Simulation summary

| crystal | space group | system | functional | remark | result | expt. |
|---|---|---|---|---|---|---|
| tungstenite (tungsten disulfide) | P6$_3$/mmc | substitutional arsenic on the sulfur site (AsS), sublattice concentration 1/16 | PET-OMAD-S (machine-learned potential) | doubtful: it includes the strain energy of another functional's geometry | substitutional energy 1.63 eV | - |
| SiSSe | P3m1 | atomically thin sheet, 3-layer stack | HSE06@PBE | doubtful | ionization energy 6.47 eV | - |
| WMoS$_2$Te$_2$ | P3m1 | substitutional phosphorus on the sulfur site (PS) (next to 3 W), sublattice concentration 1/8 | PBE+D3(BJ) | - | a 3.333 Å; c 12.60 Å; mean dopant-site bond length (CN = 3) 2.416 Å; relative change in volume per atom -0.669 % | - |
| 3R-gallium selenide | - | - | r2SCAN+D4 | - | calculated minimum direct band gap 1.438 eV | band gap 2.1 eV (Photoluminescence) |